Simulation summary

Q: What does HSEsol give for cadmium telluromolybdate (CdMoTeO6) (P-421m, tetragonal)?
A: The heat of formation is -1.52 eV atom⁻¹.

Task: estimate the HSE06+D3 result for orthorhombic bismuth trisulfide.
Answer: isotropic modulus of rigidity 26.1 GPa, isotropic Young's modulus 65.5 GPa, isotropic Poisson's ratio 0.256, elastic stiffness constant C11 64.3 GPa, elastic stiffness constant C12 27.3 GPa and elastic stiffness constant C13 23.0 GPa
As measured, it has a Young's modulus of 41.5 GPa.

Task: estimate the revPBE result for CaMg2Bi2 (P-3m1).
Answer: cell parameter a 4.833 Å and cell parameter along the c axis 7.807 Å
As measured, it has a = 4.724, c = 7.651 Å (173 K, diffraction).

Task: estimate the revPBE result for gold monoselenide (AuSe) (C2/m, monoclinic) (remark: it relaxed far from the starting structure).
Answer: heat of formation -0.16 eV atom⁻¹
In the lab, AuSe (C2/m) shows a formation enthalpy of -8.36 kJ/mol (with 3–5% of the gold replaced by silver, at 298 K, by solid-state galvanic cells).

Q: What does SCAN give for tetraboron carbide (B4C) (Cm, monoclinic)?
A: The longitudinal acoustic velocity (v_L) is 14.5 km s⁻¹, the transverse sound velocity is 9.19 km s⁻¹ and the Debye characteristic temperature is 1555 K.
Experimentally, B4C (R-3m) has a transverse speed of sound of 8.65 km/s (ceramic, hot pressed, 99.5% dense, ultrasonic). Experimentally, B4C (phase not stated) has a longitudinal speed of sound of 14.04 km/s (ceramic, density 2.516 g/cm3). Experimentally, B4C (rhombohedral, R-3m) has a Debye temperature of 1300 K.

Task: estimate the hybrid DFT (HSE06) result for ThOS (P4/nmm).
Answer: cell volume per atom 17.6 Å^3/atom
As measured, it has a volume of 17.66 Å³/atom (diffraction).

Task: estimate the PBE+D3 result for PbTaSe2 (P-6m2, hexagonal).
Answer: longitudinal acoustic velocity (v_L) 3.19 km s⁻¹, transverse sound velocity 1.51 km s⁻¹ and Debye characteristic temperature 147 K
As measured, PbTaSe2 (P-6m2) has a Debye temperature of 144 K (single crystal, calorimetric, low-temperature heat capacity).

Task: estimate the LAK result for L21 Ni2MnIn.
Answer: cell parameter a 6.160 Å
Measurements on it find a = 6.071 Å (L2_1, X-ray diffraction).

Q: What does AM05 give for Cd4As2I3 (Pa-3, cubic)?
A: The heat of formation is -0.32 eV atom⁻¹.

Q: What does B3LYP give for apatite pentacalcium fluoride triphosphate?
A: The isotropic modulus of rigidity is 38.9 GPa, the isotropic Young's modulus is 101 GPa, the isotropic Poisson's ratio is 0.298, the elastic stiffness constant C11 is 130 GPa, the elastic stiffness constant C12 is 36.1 GPa and the elastic stiffness constant C13 is 65.8 GPa.
Experimentally, it has a shear modulus of 46.6 GPa (fluorapatite), a Young's modulus of 120 GPa (fluorapatite, mineral, ultrasonic), a Poisson's ratio of 0.28 (apatite, powder, natural mineral, isotropic compact, extrapolated from high pressure to full density, ultrasonic wave propagation), a C11 of 139 GPa (apatite), a C12 of 44.5 GPa (fluorapatite, single crystal, 298 K, natural crystal, ultrasonic pulse superposition) and a C13 of 63.11 GPa (ultrasonic).

Q: What does revPBE+D3 give for rutile MnF2 (P42/mnm) (remark: D3 may have made this false)?
A: The B_0 is 84 GPa.
As measured, MnF2 (P42/mnm) has a bulk modulus of 87.99 GPa (rutile, 298 K, adiabatic, Hill average from single-crystal elastic constants, resonance).

Task: estimate the mTASK result for ThOSe (P4/nmm) (on the r2SCAN structure).
Answer: calculated direct band gap 1.90 eV
In experiments on it, the band gap is 1.65 eV (single crystal, single-crystal optical absorption).

Q: What does revTPSS give for zinc-blende GaP (F-43m) (remark: without LO-TO splitting)?
A: The top zone-centre optical mode is 348 cm^-1.
As measured, GaP (F-43m) has a highest zone-centre phonon of 364.8 cm⁻¹ (far-infrared ellipsometry).

Q: What does AM05, Reuss's bound, as under hydrostatic pressure give for brucite magnesium dihydroxide?
A: The B_0 is 37 GPa.
Experiment gives it a bulk modulus of 42 GPa (quasi-hydrostatic compression).

Task: estimate the SCAN result for beta-dimolybdenum nitride.
Answer: isotropic modulus of rigidity 97.5 GPa, isotropic Young's modulus 266 GPa, isotropic Poisson's ratio 0.365, elastic stiffness constant C11 583 GPa, elastic stiffness constant C12 166 GPa and elastic stiffness constant C13 252 GPa
As measured, Mo2N (fcc, Fm-3m) has a Young's modulus of 401 GPa (film, nanoindentation).

Q: What does CAM-B3LYP give for CaAlSiN3 (Cc) (on the r2SCAN structure)?
A: The calculated direct band gap is 7.88 eV.
When CaAlSiN3 (orthorhombic, Cmc21) is measured, the band gap is 4.91 eV.

Q: What does DFT-PBE give for monoclinic CuMnO2?
A: The elastic stiffness constant C33 is 330 GPa, the elastic stiffness constant C44 is 29.8 GPa and the elastic stiffness constant C66 is 36.8 GPa.

Task: estimate the hybrid DFT (HSE06) result for Na7Co2O6 (C2/c, monoclinic) (r²SCAN-relaxed geometry).
Answer: calculated band gap 1.00 eV

Task: estimate the r2SCANh result for hambergite (Be2(BO3)(OH)).
Answer: calculated direct band gap 7.47 eV

Task: estimate the rVV10 result for cubic yttrium(III) oxide (Ia-3, cubic).
Answer: B_0 140 GPa
Experimentally, Y2O3 (Ia-3) has a bulk modulus of 145 GPa.

Q: What does r2SCAN0 give for cubic perovskite barium lithium fluoride?
A: The calculated band gap is 10.00 eV.
Measurements on it find an optical gap of 10.08 eV (single crystal, VUV absorption edge).

Q: What does DFT-PBEsol give for BiTeCl (P63mc)?
A: The cell volume per atom is 32.8 Å^3/atom.

Task: estimate the DFT-PBEsol result for AuBe5-type ZrNi5.
Answer: longitudinal acoustic velocity (v_L) 6.18 km s⁻¹, transverse sound velocity 3.31 km s⁻¹ and Debye characteristic temperature 481 K
In experiments on ZrNi5 (F-43m), the Debye temperature is 485 K (AuBe5 type).

Task: estimate the r2SCAN+D4 result for chalcanthite (CuSO4·5H2O).
Answer: magnetization M 0.05 μB/atom